DFT results

DFT-r2SCAN run on lithium hexafluoroniobate (LiNbF₆) (P4₂/m) finished: ΔH_f = -3.33 eV/atom
r2SCAN+U run on BiCrF₈ (C2/c) finished: ΔH_f = -2.35 eV/atom
DFT-PBE run on EuMg₂As₂ (P3̄m1) finished: ΔH_f = -0.97 eV/atom
DFT-r2SCAN run on Cs₂GdAlO₄ (I4̄) finished: ΔH_f = -2.73 eV/atom
DFT-PBEsol run on TmPt4Hg (F-43m) finished: ΔH_f = -0.74 eV/atom
DFT-r2SCAN run on Li₆MgSn (Fm3̄m) finished: ΔH_f = -0.15 eV/atom
DFT-r2SCAN run on Ti₂VWC₄ (I4/mmm) finished: ΔH_f = -0.64 eV/atom
DFT-r2SCAN run on cubic spinel lithium manganese oxide finished: ΔH_f = -2.12 eV/atom; vs experiment: formation enthalpy -1381 kJ/mol, or -2.044 eV/atom (298 K)
r2SCAN+rVV10 run on RbBiCdTe₃ (Cmcm) finished: ΔH_f = -0.66 eV/atom
DFT-r2SCAN run on SnGe9 (I-4) finished: ΔH_f = 0.02 eV/atom
r2SCAN+rVV10 run on W₂Mo₃Te₆Cl₆ (P1) finished: ΔH_f = -0.64 eV/atom
DFT-r2SCAN run on Ba3Nb2Tc2O12 (P4/mmm) finished: ΔH_f = -2.72 eV/atom
r2SCANh run on ferric arsenate (FeAsO₄) (I4₁md) finished: ΔH_f = -1.47 eV/atom; vs experiment: FeAsO4 (P21/c): formation enthalpy -899 kJ/mol (298.15 K, calorimetry)
DFT-r2SCAN run on lithium hexafluorophosphate (LiPF₆) (R3̄) finished: ΔH_f = -2.96 eV/atom; vs experiment: formation enthalpy -2296 kJ/mol (298.15 K)
r2SCAN+rVV10 run on KBaAu3Sb2 (R-3m) finished: ΔH_f = -0.61 eV/atom
DFT-r2SCAN run on CaFe2S4 (Cccm) finished: ΔH_f = -1.06 eV/atom